Simulation summary

Calculations on YMn₆Sn₄Ge₂ in P6/mmm, no. 191 with r2SCAN meta-GGA yield a largest atomic moment of 3.49 μB, a magnetisation of 0.00 T, a size of the spin polarisation at Fermi level of 0.00 % and a lead of parallel spins over the best other order of -18 meV per magnetic atom. As measured, YMn6Sn4Ge2 (P6/mmm) has an ordered moment of 2.19 μB (hexagonal, Ge on 2c, single crystal, for Mn, 1.5 K, single-crystal neutron diffraction) and a saturation moment per atom of 0.9846 μB (hexagonal, Ge on 2c, single crystal, 1.8 K, DC magnetization).
With r2SCAN meta-GGA, we obtain for a (001)-oriented SmAuSb₂ surface in P4/nmm, no. 129 a surface energy of 0.8 J/m2.
Calculations on the (101) surface of Ag2InAlSe4 in I-4 with r2SCAN meta-GGA yield a surface energy of 0.3 J/m2.
With r²SCAN+rVV10, we obtain for YInTe₃ in Ama2, no. 40 a net magnetic moment of 0.0 μB/atom.
Calculations on Pb2Pa2O7 in Cmmm (gap: HSE06, wavelength: 589, thickness: 500) with r²SCAN with independent particles and HSE06's gap, at 589 nm yield a refractive index at 589 nm, if that lies below the direct gap of 2.35 and a birefringence at 589 nm, if that lies below the direct gap of 0.153.
With r2SCAN meta-GGA, we obtain for Nb5Al2C3 in R-3m a net magnetic moment of 0.0 μB/atom.
Calculations on ordered W₀.₈₇₅Mo₀.₁₂₅Se₂ in P-6m2, no. 187 with strained cells' levels (r²SCAN, without spin-orbit coupling) yield a holes' deformation potential of 3.8 eV.
Calculations on testibiopalladite (PdSbTe) with rev-vdW-DF2 yield a volume of 24 Å³/atom. In experiments on it, the volume is 23.27 Å³/atom (diffraction).
With r²SCAN+rVV10, we obtain for a (011)-oriented cotunnite-type strontium hydride surface a surface energy of 0.7 J/m2.
Calculations on BaMg₂Bi₂ in P-3m1, no. 164 with r²SCAN+rVV10 yield a formation energy of -0.8 eV/atom.
With r2SCAN meta-GGA, we obtain for a (101)-oriented Li₂MgGeTe₄ surface in I-42m, no. 121 (remark: may be polar) a surface energy of 0.4 J/m2.
With r2SCAN meta-GGA, we obtain for SrScSi₄N₇ in P6₃mc, no. 186 a bulk modulus of 197 GPa.
With HSE06 hybrid DFT, we obtain for Zn₂SnGeN₄ in Pmn2₁, no. 31 a formation energy of -0.1 eV/atom.
With r2SCAN meta-GGA, we obtain for Zr₄Co₂N in Fd-3m, no. 227 a bulk modulus of 153 GPa.
With r2SCAN meta-GGA, we obtain for scheelite hafnium germanate a density of 8.44 g/cm³, an energy above competing phases of -18 meV/atom and a cohesive energy of 6.43 eV/atom.
Calculations on Ba2AuBi in Fm-3m with evGW0 from r²SCAN yield a least direct gap by evGW0 of 1.42 eV.
With r²SCAN+rVV10, we obtain for Li2MgTiO4 in P2/m a formation energy of -2.9 eV/atom.
Calculations on Nb2B3 in Cmcm with r²SCAN, for the best-conducting or the mean polarisation (remark: above a zero of ε1 at 2.97 eV that is too damped to count) yield an energy of the lowest plasmon for the best-conducting or the mean polarisation of 23.54 eV.
With HSE06 hybrid DFT, we obtain for BaZn₂O₃ in Cmc2₁, no. 36 (temperature: 300) a lattice thermal conductivity along c at 300 K by the Boltzmann equation in HSE06 of 3.87 W/(m K).
Calculations on Sb₅Se₅S₂ in C2/m, no. 12 with r²SCAN+rVV10, with independent particles yield a film's extinction coefficient k at 248 nm of 2.40 and a film's refractive index n at 248 nm of 1.43.
Calculations on CsCuMgS₂ in Cmme, no. 67 with ensemble Monte Carlo (on r²SCAN's valleys corrected by HSE06) (remark: with imaginary phonons left out) yield a mean velocity of electrons over their first 50 nm at 100 kV/cm of 0.497 10⁷ cm/s and a drift velocity of electrons at 100 kV/cm of 0.52 10⁷ cm/s.
Calculations on a (100)-oriented titanium nitride surface with r2SCAN meta-GGA yield a work function of 2.7 eV. Measurements on TiN (Fm-3m) find a work function of 4.7 eV.
Calculations on zircon-type scandium arsenate in I4₁/amd, no. 141 with Boltzmann equation in the hybrid HSE06 yield a share of the lattice thermal conductivity that is tunnelling between modes at 300 K by the Boltzmann equation in HSE06 of 5.75 %, a ratio of the best direction's lattice thermal conductivity to the worst's at 300 K by the Boltzmann equation in HSE06 of 1.21, a lattice thermal conductivity in HSE06 at 300 K in the worst direction of 8.19 W/(m K), a mean width of the phonons, as a share of their frequency, at 300 K by the Boltzmann equation in HSE06 of 1.77 % and a mean lattice thermal conductivity at 300 K by the Boltzmann equation in HSE06 of 8.77 W/(m K).
With r2SCAN meta-GGA, we obtain for the (10-11) surface of BaCu2GeS4 in P3121 (remark: may be polar) a surface energy of 0.6 J/m2.